{"compound": "tetragonal perovskite SrHfO3", "system": "+1.5% [100] uniaxial strain", "method": "PET-OMat-S (machine-learned potential)", "atomic volume [Å³ per atom]": 14.0}
{"compound": "Sr2CuO3", "space_group": "Immm", "method": "GGA-PBEsol", "atomic volume [Å³ per atom]": 14.2, "experimental value": "volume = 14.54 Å³/atom (diffraction)"}
{"compound": "μ-Nb6Fe7", "system": "biaxial ε∥ = +1%, (0001) plane", "method": "SevenNet-l3i5 (machine-learned potential)", "atomic volume [Å³ per atom]": 14.4}
{"compound": "KLaHf2O6", "space_group": "I-42m", "system": "+3% uniaxial strain along [001]", "method": "r²SCAN+D3(BJ)", "atomic volume [Å³ per atom]": 13.7}
{"compound": "In5PAs2Sb2", "space_group": "Cm", "system": "biaxial ε∥ = -1.2%, (010) plane", "method": "GGA-PBEsol", "atomic volume [Å³ per atom]": 29.6}
{"compound": "scandium tin bismuth oxide (ScSn2BiO6)", "space_group": "Imm2", "system": "at 2 gigapascals", "method": "GGA-PBE", "atomic volume [Å³ per atom]": 15.0}
{"compound": "ilmenite-type MnGeO3", "system": "-2.4% [0001] uniaxial strain", "method": "SevenNet-l3i5 (machine-learned potential)", "atomic volume [Å³ per atom]": 10.8, "experimental value": "unstrained MnGeO3 (Pbca): volume = 12.20 Å³/atom (diffraction)"}
{"compound": "Zn4S3Se", "space_group": "P3m1", "method": "PET-OMat-S (machine-learned potential)", "atomic volume [Å³ per atom]": 21.0}
{"compound": "rutile RuO2", "system": "at 1.5 gigapascals", "method": "GGA-PBEsol", "atomic volume [Å³ per atom]": 10.2, "experimental value": "RuO2 (P42/mnm) at ambient pressure: volume = 10.46 Å³/atom (diffraction)"}
{"compound": "MgInP2C2", "space_group": "Pmm2", "method": "PET-MAD-S 1.6 (machine-learned potential)", "atomic volume [Å³ per atom]": 17.1}
{"compound": "Cr3Si-type Ta3Si", "system": "+3% [110] uniaxial strain", "method": "PET-OMat-S (machine-learned potential)", "atomic volume [Å³ per atom]": 17.1}
{"compound": "Al2SeS", "space_group": "P3m1", "system": "at 4.5 gigapascals", "method": "LDA", "atomic volume [Å³ per atom]": 20.2}